r2SCAN predicts that orthorhombic V3Co5 in Cmmm has a bare Drude plasma energy of 2.60 eV, a minimum Drude plasma frequency over polarization directions of 2.37 eV, an energy of the lowest plasmon mode of 16.02 eV, a solar energy absorption of an opaque layer of 42 %, a daylight transmission at 10 nm thickness of 15 % and a spectral width of the indefinite-permittivity range of 0.00 eV.

r2SCAN gives orthorhombic Ti2AlGe3 in Amm2 an average interband contribution to Im(ε) in the 800–2500 nm range of 30.

r2SCAN gives rhombohedral ScMgZn17 in R3m an Im ε_inter at ħω = 0.5 eV of 172, an Im ε_inter at ħω = 0.75 eV of 103, an Im ε_inter at ħω = 1 eV of 59, an Im ε_inter at ħω = 1.25 eV of 41, an Im ε_inter at ħω = 1.5 eV of 36 and an Im ε_inter at ħω = 2 eV of 38.

r2SCAN+U predicts that CdMoF6 in R-3 has an electric field gradient V_zz at F of 9.90 ×10²¹ V/m² and a η_Q(F) of 0.18.

r2SCAN predicts that orthorhombic Y2Al2Sn in Cmmm (remark: metallic, and in good metals electrons carry most of the heat) has a bulk-to-shear modulus ratio of 1.48, a speed of longitudinal sound waves of 5.04 km/s, a transverse sound velocity of 3.01 km/s, an average elastic wave velocity v_m of 3.33 km/s, a Debye temp. of 348 K and a minimum lattice thermal conductivity κ_min of 0.76 W/(m·K).

r2SCAN predicts that B2 GdAu has an Im ε_inter at ħω = 3 eV of 4.9 and an Im ε_inter at ħω = 5 eV of 8.7.

r2SCAN predicts that cubic MnFeNiAl in F-43m has an avg. Bader vol. (Mn) of 10.9 Å^3, an avg. Bader vol. (Fe) of 14.9 Å^3, an avg. Bader vol. (Ni) of 15.2 Å^3 and an avg. Bader vol. (Al) of 6.2 Å^3.

r2SCAN predicts that tetragonal KTcF8 in P4/nmm has an average K Bader charge of 0.94 e, an average Tc Bader charge of 3.12 e and an average F Bader charge of -0.51 e.

r2SCAN gives monoclinic Co8Ni3 in C2/m an elastic stiffness constant C11 of 364 GPa, an elastic stiffness constant C12 of 183 GPa, an elastic stiffness constant C13 of 113 GPa, an elastic stiffness constant C22 of 289 GPa, an elastic stiffness constant C23 of 184 GPa and an elastic stiffness constant C33 of 366 GPa.

r2SCAN predicts that Ni4Pt5 in C2/m has an E_f of -0.09 eV/atom.

r2SCAN predicts that tetragonal La2ScAg2 in P4/mbm has an elastic stiffness constant C11 of 62.8 GPa, an elastic stiffness constant C12 of 54.1 GPa, an elastic stiffness constant C13 of 46.3 GPa, an elastic stiffness constant C33 of 71.9 GPa, an elastic stiffness constant C44 of 22.2 GPa and an elastic stiffness constant C66 of 15.7 GPa.

r2SCAN gives cubic GeV4S8 a first-order pressure coefficient of the electronic gap of -17.4 meV/GPa, a calculated dE_g/d ln V of 1.10 eV, a calculated slope of the minimum direct gap vs. ln(V/V_0) of 1.01 eV, a d(log moment)/d(log volume) of 1.29 and a bulk modulus under hydrostatic loading of 63.6 GPa. In the lab, it shows a bulk modulus of 105 GPa (give or take 4, at room temperature, by x-ray diffraction under pressure, on a powder).

r2SCAN predicts that Ti12Sb3Te in Pmmm has an electric field gradient V_zz at Te of -0.79 ×10²¹ V/m² and a η_Q(Te) of 0.15.

r2SCAN gives orthorhombic Gd3AsSe2 in Immm a d_NN(Gd–As) of 2.87 angstrom and a d_NN(Gd–Se) of 2.92 angstrom.

r2SCAN gives tetragonal Hf4Ru3Ir in I4/mmm an Im ε_inter at ħω = 3 eV of 16 and an Im ε_inter at ħω = 5 eV of 13.

r2SCAN+rVV10 shifted to the HSE06 gap predicts that C10H6Ag2N10O6 in C2/c has a calculated blueshift of the absorption onset from the bandgap of 0.09 eV, a threshold energy for direct absorption of 10 per micrometer of 3.15 eV, a direct-transition absorption coefficient α(589 nm) of 2.3 per μm and a limiting efficiency of a 0.5-micrometre-thick solar cell based on the direct absorption spectrum of 21.0 %.